Cu3Au2Sn (space group C2/m), -2% biaxial strain in the (010) plane | r²SCAN (remark: without LO-TO splitting) | highest zone-center phonon: 186 cm⁻¹
Cd4STe3 (space group Amm2) | DFT-LDA (remark: without LO-TO splitting) | highest zone-center phonon: 253 cm⁻¹
ordered Ga$_{0.75}$Al$_{0.25}$N (space group Cm) | GGA-PBEsol (remark: without LO-TO splitting) | highest zone-center phonon: 850 cm⁻¹
GeSb$_{2}$Se$_{4}$ (space group R$\bar{3}$m), pressure: 1.5 GPa | DFT-LDA (remark: without LO-TO splitting) | highest zone-center phonon: 215 cm⁻¹
L12 PtNi$_{3}$, +2% (110) biaxial strain, out-of-plane dimension fixed | GGA-PBEsol (remark: without LO-TO splitting) | highest zone-center phonon: 247 cm⁻¹
Ga$_{4}$AlAs$_{3}$N$_{2}$ (space group C2), pressure: 12 GPa | r²SCAN (remark: without LO-TO splitting) | highest zone-center phonon: 684 cm⁻¹
Rb2InAlS4 (space group P2/m) | optPBE-vdW (remark: without LO-TO splitting) | highest zone-center phonon: 328 cm⁻¹
CsPSSe$_{2}$ (space group Immm), +1.6% uniaxial deformation along [100], cell otherwise fixed | GGA-PBEsol (remark: without LO-TO splitting) | highest zone-center phonon: 508 cm⁻¹
BaPtSnGe$_{2}$ (space group I4mm) | GGA-PBEsol (remark: without LO-TO splitting) | highest zone-center phonon: 198 cm⁻¹
SrCaAl (space group P4/nmm) | HSEsol (remark: without LO-TO splitting) | highest zone-center phonon: 212 cm⁻¹
NiPdZn$_{2}$As$_{2}$ (space group P$\bar{4}$m2), uniaxial strain ε = +0.75% along [100] | GGA-PBEsol (remark: without LO-TO splitting) | highest zone-center phonon: 238 cm⁻¹
wurtzite ZnSe, +1% equibiaxial strain in (11$\bar{2}$0) | GGA-PBEsol (remark: without LO-TO splitting) | highest zone-center phonon: 209 cm⁻¹; vs lab value: unstrained ZnSe (zinc blende, F-43m): highest zone-centre phonon 205 cm⁻¹ (powder, 300 K, Raman scattering)